With DFT-LDA, we obtain for AuLi$_2$Sb (F$\bar{4}$3m, no. 216) a volume of 17 Å³/atom. In the lab, it shows a volume of 16.71 Å³/atom (diffraction).
With DFT (PBE), we obtain for Ta$_2$NbO$_6$ (P$\bar{3}$m1, no. 164) a volume of 10 Å³/atom.
Calculations on PdSi (P6$_3$/mmc, no. 194) with PET-OMAD-S (machine-learned potential) yield a volume of 15 Å³/atom. Experimentally, PdSi (Pnma) has a volume of 14.51 Å³/atom (diffraction).
With DFT-LDA, we obtain for Au3Ag2Sn (C2/m) (-1.2% biaxial strain in the (001) plane) a volume of 17 Å³/atom.
With PBE+D3(BJ), we obtain for 1T-NbSe$_2$ (-1% (0001) biaxial strain) a volume of 20 Å³/atom. When unstrained NbSe2 (P-6m2) is measured, the volume is 21.56 Å³/atom (diffraction).
Calculations on Al$_2$GaInO$_6$ (R3, no. 146) (-0.75% (0001) biaxial strain) with DFT (PBEsol) yield a volume of 10 Å³/atom.
With rev-vdW-DF2, we obtain for Al$_2$B$_2$N$_3$P (Pmm2, no. 25) (1 GPa) a volume of 12 Å³/atom.
Calculations on ZnHgMgTe$_3$ (Imm2, no. 44) ([010] axis strained uniaxially by -1%) with DFT (PBEsol) yield a volume of 32 Å³/atom.
Calculations on 10H-ZnS (+0.8% (0001) biaxial strain) with MACE-MPA-0 (machine-learned potential) yield a volume of 20 Å³/atom. Experiment gives unstrained ZnS (10-layer polytype, P63mc) a volume of 19.76 Å³/atom (diffraction).
With PET-MAD-S 1.6 (machine-learned potential), we obtain for Pb$_3$Ba (R$\bar{3}$m, no. 166) a volume of 34 Å³/atom.
With r2SCAN meta-GGA, we obtain for Pt$_3$NaC (P6/mmm, no. 191) a volume of 15 Å³/atom.
With MACE-MPA-0 (machine-learned potential), we obtain for half-Heusler ScNiBi (F-43m) a volume of 20 Å³/atom.
Calculations on PbGe$_5$C$_2$ (P3m1, no. 156) (8 GPa) with DFT (PBEsol) yield a volume of 16 Å³/atom.
With r2SCAN meta-GGA, we obtain for TaTiGe$_2$Si$_2$ (F222, no. 22) ([100] axis strained uniaxially by -1.5%) a volume of 15 Å³/atom.
With r2SCAN meta-GGA, we obtain for NbCu$_3$Se$_3$S (R3m, no. 160) a volume of 22 Å³/atom.
Calculations on ordered Ge$_{0.75}$Si$_{0.25}$ (P$\bar{6}$m2, no. 187) ([0001] axis strained uniaxially by -1%) with GFN1-xTB (tight binding) yield a volume of 24 Å³/atom.
Calculations on ordered W$_{0.5}$Mo$_{0.5}$Se$_2$ (Pmma, no. 51) (-2% (100) biaxial strain) with MACE-MPA-0+D3(BJ) (machine-learned potential) yield a volume of 20 Å³/atom.
Calculations on AgMo (Cmmm, no. 65) with PET-OMat-S (machine-learned potential) yield a volume of 16 Å³/atom.
Calculations on Al$_4$Bi$_2$O$_9$ (Pbam, no. 55) (-1% (001) biaxial strain) with PET-OMAD-S (machine-learned potential) yield a volume of 12 Å³/atom. When unstrained Al4Bi2O9 (Pbam) is measured, the volume is 11.90 Å³/atom (diffraction).
With vdW-DF-cx, we obtain for MgZn2O3 (P3m1) (-0.75% biaxial strain in the (0001) plane) a volume of 12 Å³/atom.
Calculations on TiMo (Pm-3m) with DFT-LDA yield a volume of 15 Å³/atom.
Calculations on GaIn$_2$P$_2$Sb (P3m1, no. 156) with DFT-LDA yield a volume of 26 Å³/atom.
With DFT (PBE), we obtain for HfGe$_2$VO$_8$ (C222, no. 21) a volume of 12 Å³/atom.
With SevenNet-l3i5 (machine-learned potential), we obtain for CeNi4Si (Cmmm) a volume of 14 Å³/atom.
Calculations on Al$_2$MgCGe (P3m1, no. 156) ([0001] axis strained uniaxially by +2.4%) with r2SCAN meta-GGA yield a volume of 16 Å³/atom.
Calculations on ZnSrTe$_2$ (P3m1, no. 156) (0.5 GPa) with DFT (PBE) yield a volume of 39 Å³/atom.
Calculations on Sn$_2$Au$_3$Ni$_3$ (R$\bar{3}$m, no. 166) (+1.5% (11$\bar{2}$0) biaxial strain) with DFT (PBEsol) yield a volume of 16 Å³/atom.
With DFT (PBE), we obtain for Sc5AlN6 (C2/m) (-1% biaxial strain in the (001) plane) a volume of 11 Å³/atom.
Calculations on Ga2PAs (Pmn21) with DFT-LDA yield a volume of 21 Å³/atom.
With PET-OMat-S (machine-learned potential), we obtain for Ni3AgCu2Sn2 (Cmmm) (+1.6% biaxial strain in the (100) plane) a volume of 14 Å³/atom.
With PET-OMat-S (machine-learned potential), we obtain for A15 PtNb$_3$ (Pm$\bar{3}$n, no. 223) (8 GPa) a volume of 17 Å³/atom. Experimentally, PtNb3 (Pm-3n) at ambient pressure has a volume of 16.96 Å³/atom (diffraction).
With PBE+D3(BJ), we obtain for ordered Sn$_{0.5}$Si$_{0.5}$O$_2$ (I$\bar{4}$, no. 82) (-0.5% (110) biaxial strain) a volume of 17 Å³/atom.